compound & space group & system & theory & remark & result & measured \\
\hline
wurtzite GaSb & P63mc & (10-10) surface, 15.2 Å film & GGA-PBEsol & doubtful: it includes the strain energy of another functional's geometry & surface energy 0.48 J/m² & - \\
B1 AgCl & - & (001)-oriented surface, film 8.2 angstroms in thickness & HSE03 & - & theoretical smallest direct gap 3.915 eV & bulk AgCl (Fm-3m): smallest direct gap = 5.15 eV \\
bcc Mo & - & - & optB88-vdW & - & Poisson's ratio (Hill average) 0.309; longitudinal speed of sound in a polycrystal 6.412 km/s; transverse speed of sound in a polycrystal 3.367 km/s; elastic Debye temperature 447.0 K & Poisson's ratio = 0.3 (bcc, 298 K), longitudinal speed of sound = 6.25 km/s (polycrystal, 295 K), transverse speed of sound = 3497 m/s (bcc, polycrystal), Debye temperature = 380 K (approximate value) \\
BrClCs$_2$O$_6$ & Cm & - & GGA-PBEsol & - & static dielectric constant 6.1 & - \\
CoFe$_3$ & Cmmm & (010)-oriented surface, film 4.0 angstroms in thickness & GGA-PBEsol & - & density of states within about 0.2 eV of the Fermi level 1.012 states/eV per atom; spin polarisation near the Fermi level -44.18 %; largest spin moment on one atom 2.619 μB & - \\
Co$_2$Fe$_3$Ni$_7$ & P2/m & - & MACE-MPA-0 (machine-learned potential) & - & bulk modulus 201 GPa & - \\
GeN$_2$OSi & P2$_1$ & - & SevenNet-0 (machine-learned potential) & - & formation energy -1.14 eV per atom & - \\
AuPt & P4/mmm & - & PW91 & - & volume 16.8 Å³ per atom & - \\
Hg3Mg3Se5S & P31m & - & GGA-PBEsol & - & formation energy -0.70 eV per atom & - \\
rock-salt ClRb & - & (001)-oriented surface, film 6.7 angstroms in thickness & GGA-PBE & - & electron affinity 1.31 eV & ClRb (Fm-3m): electron affinity = 0.5 eV (film, photoelectric yield with synchrotron radiation) \\
Mo$_4$SSe$_7$ & Pm & Sb$_\text{Se}$ center (site 5 of 7), 1 in every 14 substituted & rev-vdW-DF2 & - & lattice constant a 5.699 Å; lattice constant b 3.291 Å; lattice constant c 13.04 Å; mean distance from the doped site to its 3 nearest neighbours 2.783 Å; change in volume per atom 1.067 % & - \\
As$_5$Ga$_3$In$_3$Sb & P3m1 & P$_\text{As}$ center (site 1 of 5), 1 in every 20 substituted & r²SCAN & - & lattice constant a 4.210 Å; lattice constant c 20.77 Å; mean distance from the doped site to its 4 nearest neighbours 2.505 Å; change in volume per atom -0.448 % & - \\